KSbO3 (Fd-3m); PET-OMAD-S (machine-learned potential); volume 14.6 A^3/atom; vs experiment: KSbO3 (R-3): volume = 15.11 Å³/atom (diffraction)
InGa2PSb2 (Imm2), +0.8% uniaxial strain along [100]; PBEsol; volume 27.5 A^3/atom
HfSiGe₂ (R3m); PBEsol; volume 24.3 A^3/atom
C (carbon) (R3̄m), initial structure: R3̄m, variant 1; GFN1-xTB (tight binding); volume 8.7 A^3/atom; vs experiment: C (Fd-3m): volume = 5.67 Å³/atom (303 K, diffraction)